Compound, Space group, Case, Theory, Remark, Result, experiment
NaMn2InTe4, "I-42m, No. 121", under uniaxial strain of +1.5% in the [110] direction, PBE, -, CBM effective mass 0.94 m0, -
CuSn2, "I4/mmm, No. 139", -, PBEsol, -, D(E) averaged from about 0.2 eV below to about 0.2 eV above EF 0.386 states/eV per atom; avg. Fermi velocity vF 9.863 10⁵ m/s, -
SiGe3, "Cm, No. 8", -, PBEsol, -, mean Si-site bond distance (CN = 4) 2.398 Å, -
Nb3InN4, "Pm-3m, No. 221", -, MACE-MPA-0 (machine-learned potential), -, G_VRH 57.84 GPa; Hill Young's modulus EH 162.7 GPa; C11 470.5 GPa; C12 202.0 GPa; C44 30.24 GPa; Poisson's ratio νH in the Hill approximation 0.407, -
TiNbCu3, "I4mm, No. 107", ε_biax = +1.5% in the (001) plane, LDA, -, D(E) averaged from about 0.2 eV below to about 0.2 eV above EF 0.633 states/eV per atom; largest atomic spin magnetic moment 0.000 μB, -
Hf6ZrN7, "C2/m, No. 12", ε_biax = +1.6% in the (001) plane, PET-OMat-S (machine-learned potential), -, V/N 12.0 A^3/atom, -
Sr2GeSi2O8, "P4bm, No. 100", -, SevenNet-l3i5 (machine-learned potential), -, V/N 13.6 A^3/atom, -
CrNbS4, P-6m2, at 8 GPa, r²SCAN, doubtful, D(E) averaged from about 0.2 eV below to about 0.2 eV above EF 0.429 states/eV per atom, -
Mn2SnSi, "P-6m2, No. 187", -, PBEsol, -, ρ 6.823 g/cm^3; nearest-neighbor distance averaged over all atoms 2.486 Å; lattice parameter a 5.128 Å; c-axis lattice parameter 8.229 Å; mean Mn-site bond distance (CN = 10) 2.553 Å, -
trigonal selenium, -, at a pressure of 1 GPa, r2SCAN+D3(BJ), -, V/N 25.3 A^3/atom, Se (P3121) at ambient pressure: volume = 26.10 Å³/atom (diffraction)
lithium tetrafluoroborate, "Cmcm, No. 63", -, PET-MAD-S 1.6 (machine-learned potential), doubtful: it relaxed to a cell whose proportions differ from the given one's by over 8%, ΔHf -3.19 eV per atom, LiBF4 (orthorhombic): formation enthalpy = -1876 kJ/mol (298.15 K)
Ge5Si3, "P3m1, No. 156", ε_biax = +1.2% in the (0001) plane, PBEsol, -, V/N 22.2 A^3/atom, -
PbCdS2, "I4/mcm, No. 140", -, r²SCAN, -, ΔHf -0.60 eV per atom, -
silver lead pyrophosphate, "P-1, No. 2", -, PBE, -, computed VBM–CBM gap 2.16 eV, -
strontium peroxide, "I4/mmm, No. 139", at a pressure of 4 GPa, PBEsol, -, incompressibility 106 GPa, -
CoZrP2, "P4/nmm, No. 129", "+3% strain along the [001] axis, no transverse cell relaxation", LDA, -, D(E) averaged from about 0.2 eV below to about 0.2 eV above EF 0.637 states/eV per atom, -
MnCoB2, Pmn21, -0.5% uniaxial strain along [100], PET-OMat-S (machine-learned potential), -, V/N 8.0 A^3/atom, -
Ta2Co, "I4/mcm, No. 140", ε_biax = +1% in the (001) plane, PBE, -, lattice parameter a 6.187 Å; c-axis lattice parameter 4.937 Å; ρ 14.79 g/cm^3; nearest-neighbor distance averaged over all atoms 2.576 Å; minimum first-shell distance around Co 2.469 Å; first-shell Co bond distance (max.) 2.630 Å, "unstrained Ta2Co (I4/mcm): a = 6.116, c = 4.969 Å (diffraction)"
Li2SnO2, "P-3m1, No. 164", -, CHGNet 0.3.0 (machine-learned potential), -, G_VRH 36.21 GPa; Hill Young's modulus EH 94.71 GPa; C11 118.4 GPa; C12 64.75 GPa; C13 58.22 GPa; C33 141.6 GPa, -
monoclinic sodium hydroxide, -, ε_biax = +2% in the (001) plane, r²SCAN, without LO-TO splitting, highest-frequency Γ mode without LO–TO splitting 3803 1/cm, -
WMo3S4Se4, "Pm, No. 6", -, rev-vdW-DF2, -, lattice parameter a 5.598 Å; cell length b 3.234 Å; c-axis lattice parameter 12.73 Å; ρ 6.597 g/cm^3; nearest-neighbor distance averaged over all atoms 2.454 Å; β (conventional cell) 90.02 degrees, -
InSn, P63/mmc, -, WC, without LO-TO splitting, highest-frequency Γ mode without LO–TO splitting 124 1/cm, -
InAg7O4, "R-3m, No. 166", -, PBE, doubtful: it includes the strain energy of another functional's geometry, ΔHf -0.14 eV per atom, -
BaCdBiF, "P4/nmm, No. 129", under uniaxial strain of +2% in the [001] direction, r²SCAN, without LO-TO splitting, highest-frequency Γ mode without LO–TO splitting 213 1/cm, -
Ba3ZrTi2O9, P4mm, at 15 GPa, PBEsol, -, lattice parameter a 3.960 Å; c-axis lattice parameter 11.79 Å; ρ 6.674 g/cm^3; nearest-neighbor distance averaged over all atoms 2.108 Å; minimum first-shell distance around O 1.896 Å; first-shell O bond distance (max.) 2.078 Å, -
InGaAl2O6, "Cm, No. 8", "under biaxial strain of -3% in the (010) plane, other dimensions fixed", PBEsol, -, computed VBM–CBM gap 3.21 eV, -
Pd3Ni5, "Pm, No. 6", ε_biax = -1.2% in the (001) plane, PBEsol, -, lattice parameter a 4.427 Å; cell length b 2.583 Å; c-axis lattice parameter 8.427 Å; ρ 10.56 g/cm^3; nearest-neighbor distance averaged over all atoms 2.478 Å; minimum first-shell distance around Pd 2.544 Å, -
TiMoCSi, "R3m, No. 160", -, PBEsol, -, ΔHf -0.49 eV per atom, -
AlGa2N3, "P3m1, No. 156", -, HSE06@PBE, -, computed min. direct gap 3.523 eV, "AlGa2N3 (alloy, P63mc): band gap = 4.09 eV (film, photoluminescence peak)"
Pb2CaFeO4, "Pmmm, No. 47", -, SevenNet-0 (machine-learned potential), -, lowest zone-centre optic mode frequency (negative when imaginary) -221.7 1/cm, -
YBiAl2O6, "P-3m1, No. 164", -, MACE-MPA-0 (machine-learned potential), without LO-TO splitting, highest-frequency Γ mode without LO–TO splitting 817 1/cm, -
TiCrC, "P3m1, No. 156", same cell size and shape as TiWC, LDA, -, D(E) averaged from about 0.2 eV below to about 0.2 eV above EF 1.060 states/eV per atom; avg. Fermi velocity vF 1.477 10⁵ m/s; spin polarization near the Fermi level -28.66 %; largest atomic spin magnetic moment 0.585 μB, -